Calculations on half-Heusler BiPtLu with DFT (PBE) yield a mean density of states in a window of roughly ±0.2 eV centred on EF of 0.083 states/eV per atom, an arithmetic mean of the Voigt and Reuss shear moduli of 40.22 GPa, a VRH-averaged elastic modulus E of 105.3 GPa, a single-crystal elastic constant C11 of 143.5 GPa, a single-crystal elastic constant C12 of 66.06 GPa and a single-crystal elastic constant C44 of 41.25 GPa.
With DFT (PBE), we obtain for cubic perovskite PbSnO3 [Pm-3m] (started as Pm-3m) a formation energy per atom of -1.21 eV/atom.
With PBE+U, we obtain for ScSb2CoO6 [C2/c] a largest single-site spin moment (m_max) of 3.060 Bohr magnetons.
Calculations on 10H-silicon carbide [P3m1] (uniaxial strain ε = -1.2% along [0001]) with PET-OMat-S (machine-learned potential) yield a strain energy of 2.515 meV per atom and a tension-positive uniaxial stress of -6.444 GPa.
As measured, WS2 (hexagonal, P63/mmc) has a formation enthalpy of -259.4 kJ/mol, or -0.8962 eV/atom (298 K). With rev-vdW-DF2, we obtain for 3R-tungsten disulfide a formation energy per atom of -1.02 eV/atom.
Calculations on ZnMgO2 [P3m1] with r2SCAN meta-GGA (remark: doubtful: it includes the strain energy of another functional's geometry) yield a formation energy per atom of -2.24 eV/atom.
Calculations on AgLiCl2 [R-3m] (uniaxial strain ε = -1% along [0001]) with DFT (PBE) yield a hole effective mass (harmonic mean over directions) of 1.076 m0, a strain energy of 0.290 meV per atom and a tension-positive uniaxial stress of -0.338 GPa.
With r2SCAN meta-GGA, we obtain for MgAu3 [Pm-3m] a formation energy per atom of -0.40 eV/atom.
With DFT (PBE), we obtain for Cd2PbSe3 [P-3m1] (remark: doubtful: the gap is so narrow that the bands may be crossed or inverted) a computed Eg^dir of 0.720 eV.
With HSE06@PBE, we obtain for HfAl2CdO6 [P-3m1] a computed Eg^dir of 3.412 eV.
Calculations on AgLi2HF2 [P-3m1] with PBE+D3(BJ) (remark: doubtful: it includes the strain energy of another functional's geometry) yield a formation energy per atom of -1.43 eV/atom.
With DFT (PBEsol), we obtain for YSc2N3 [P-3m1] (+0.8% uniaxial strain along [1-100]) a strain energy of 0.849 meV per atom and a tension-positive uniaxial stress of 2.756 GPa.
With revTPSS, we obtain for Co4V3TiSi4 [Pm] a mean density of states in a window of roughly ±0.4 eV centred on EF of 0.713 states/eV per atom.
Calculations on NiCoMo4 [R-3m] (at 3 gigapascals) with DFT (PBE) yield a mean atomic volume of 15.3 Å3/atom.
With DFT (PBE), we obtain for Ni3Ir3GeSi2 [P-6] a mean density of states in a window of roughly ±0.2 eV centred on EF of 0.563 states/eV per atom.
With PET-OMat-S (machine-learned potential), we obtain for FeCrB4 [P-6m2] (uniaxial strain ε = -1% along [1-100]) a strain energy of 0.848 meV per atom and a tension-positive uniaxial stress of -3.529 GPa.
With PBE+D3(BJ), we obtain for AlBNP [Pmm2] a formation energy per atom of -0.19 eV/atom.
Calculations on HfTiN [Cmmm] with vdW-DF-cx (remark: doubtful: it includes the strain energy of another functional's geometry) yield a formation energy per atom of -1.56 eV/atom.
With HSE06@PBE, we obtain for GaIn5P6 [Pm] (uniaxial strain ε = -4.5% along [010]) a computed energy gap of 1.33 eV.
With GFN1-xTB (tight binding), we obtain for Ga3ScO6 [R3] an arithmetic mean of the Voigt and Reuss shear moduli of 44.23 GPa, a VRH-averaged elastic modulus E of 118.9 GPa, a single-crystal elastic constant C11 of 224.1 GPa, a single-crystal elastic constant C12 of 104.9 GPa, a single-crystal elastic constant C13 of 69.99 GPa and a single-crystal elastic constant C33 of 209.8 GPa.
With CHGNet 0.3.0 (machine-learned potential), we obtain for Ge3Si5 [Cmm2] (at 2 GPa) (remark: without LO-TO splitting) an ω_max(Γ) of 417 cm⁻¹.
In experiments on MgTe (F-43m), the band gap is 3.5 eV (quoted in the Experimental column of Table 1). Calculations on NiAs-type MgTe [P63/mmc] with r2SCAN meta-GGA yield a computed Eg^dir of 2.712 eV.
Calculations on MgSnAs2 [R3m] (+3% uniaxial strain along [0001], other dimensions held) with DFT (PBE) (remark: doubtful) yield a mean density of states in a window of roughly ±0.2 eV centred on EF of 0.093 states/eV per atom.
Calculations on Pb4Co4Hf3 [Immm] with DFT (PBE) yield a unit-cell parameter a of 4.075 angstrom, a cell length b of 7.173 angstrom and a c-axis lattice parameter of 14.23 angstrom.
With DFT (PBEsol), we obtain for Mg3Cd3S5Te [P3m1] a mean atomic volume of 25.0 Å3/atom.
Calculations on Nb3TaN4 [R-3m] (at 2 gigapascals) with SevenNet-l3i5 (machine-learned potential) yield a mean atomic volume of 10.9 Å3/atom.
Calculations on VTaC2 [R-3m] (+1% biaxial strain in the (0001) plane) with MS2 yield a mean density of states in a window of roughly ±0.2 eV centred on EF of 0.422 states/eV per atom and a mean Fermi velocity ⟨vF⟩ of 4.939 10⁵ m/s.
Calculations on CoTi [Pm-3m] ((001) in-plane biaxial strain of -1.5%) with DFT (PBEsol) yield a mean density of states in a window of roughly ±0.2 eV centred on EF of 1.186 states/eV per atom, a mean Fermi velocity ⟨vF⟩ of 3.199 10⁵ m/s, a spin polarization P close to the Fermi level of 6.99 %, a largest single-site spin moment (m_max) of 0.536 Bohr magnetons, a strain energy of 2.367 meV per atom and an average in-plane stress (σxx + σyy)/2 (tensile > 0) of -1.109 GPa.
Calculations on MoNb2ZrN4 [Cm] with r2SCAN meta-GGA yield a computed energy gap of 0.00 eV.
With DFT (PBE), we obtain for PdNi3 [Fm-3m] (at 2 gigapascals) a mean density of states in a window of roughly ±0.2 eV centred on EF of 1.528 states/eV per atom, a spin polarization P close to the Fermi level of -65.97 % and a largest single-site spin moment (m_max) of 0.661 Bohr magnetons.
Calculations on Ga8Ni4Sr [I4/mmm] with DFT (PBE) yield a mean atomic volume of 15.1 Å3/atom.
With r2SCAN meta-GGA, we obtain for PtVS2Se2 [C2/m] a mean density of states in a window of roughly ±0.2 eV centred on EF of 0.414 states/eV per atom, a spin polarization P close to the Fermi level of 60.26 % and a largest single-site spin moment (m_max) of 1.483 Bohr magnetons.